Calculated properties

With GW (G0W0@HSE06), we obtain for ZnBa$_{2}$O$_{3}$ (#71) (-1% strain applied along the [100] axis) a calculated lowest direct band-gap energy E$_{dir}$ of 2.367 eV.

Calculations on NiCa$_{2}$N$_{2}$ (#12) with HSE (remark: doubtful) yield a calculated lowest direct band-gap energy E$_{dir}$ of 0.662 eV.

In experiments on unstrained Se0.5Te0.5 (alloy, P3121), the optical gap is 0.75 eV (approximate, nominal composition, optical absorption). Calculations on TeSe (#1) (+1% axial strain along [100] at fixed cross-section) with rev-vdW-DF2 (remark: doubtful: it relaxed to a cell whose proportions differ from the given one's by over 8%) yield a calculated lowest direct band-gap energy E$_{dir}$ of 0.219 eV.

With DD-PBE0, we obtain for C4Cl3CoO4Si (R3) (-0.75% uniaxial strain along [11-20]) a calculated lowest direct band-gap energy E$_{dir}$ of 7.450 eV.

Calculations on Ag2Bi2ZrO4Se2 (I4/mmm) (+1.5% biaxial strain in the (001) plane) with HSE yield a calculated lowest direct band-gap energy E$_{dir}$ of 1.726 eV and a median energy of optical transitions of 4.984 eV.

Calculations on HgZn$_{2}$S$_{2}$Te (#119) (under 3 GPa) with r²SCAN yield a calculated lowest direct band-gap energy E$_{dir}$ of 0.916 eV.

With evGW0@r²SCAN, we obtain for Hg$_{3}$MgS$_{4}$ (#160) a calculated lowest direct band-gap energy E$_{dir}$ of 0.860 eV.

Calculations on GaCuBeS$_{3}$ (#9) (in the BeCuGaSe$_{3}$ lattice) with HSE yield a calculated lowest direct band-gap energy E$_{dir}$ of 2.117 eV.

As measured, PbF2 (Fm-3m) has a band gap of 5.84 eV (298 K, reflectance). Calculations on PbF$_{2}$ (#129) with HISS yield a calculated lowest direct band-gap energy E$_{dir}$ of 5.910 eV.

Calculations on MgCd$_{3}$S$_{2}$Te$_{2}$ (#25) (biaxially strained by -0.8% in the (100) plane) with BLYP+D3 yield a calculated lowest direct band-gap energy E$_{dir}$ of 0.904 eV.

With HSE, we obtain for HfBaAsPO$_{8}$ (#8) a calculated lowest direct band-gap energy E$_{dir}$ of 6.533 eV.

With GGA-PBEsol, we obtain for NbCs$_{3}$Se$_{2}$Te$_{2}$ (#42) a calculated lowest direct band-gap energy E$_{dir}$ of 1.609 eV.

With DD-r²SCANH, we obtain for CuKCs$_{4}$O$_{2}$Se (#123) a calculated lowest direct band-gap energy E$_{dir}$ of 3.175 eV.

Calculations on LiAs$_{3}$O$_{8}$ (#12) (biaxially strained by -1.5% in the (001) plane) with evGW@r²SCAN yield a calculated lowest direct band-gap energy E$_{dir}$ of 5.172 eV.

With HSE, we obtain for Nb$_{3}$TaGa$_{4}$O$_{16}$ (#5) (-1.2% strain applied along the [001] axis) a calculated lowest direct band-gap energy E$_{dir}$ of 4.991 eV, an energy relative to the unstrained structure of 1.475 meV per atom and a uniaxial stress (+ tensile, − compressive) of -3.483 GPa.

With LAK, we obtain for GaInAg$_{2}$GeO$_{6}$ (#5) a calculated lowest direct band-gap energy E$_{dir}$ of 1.417 eV.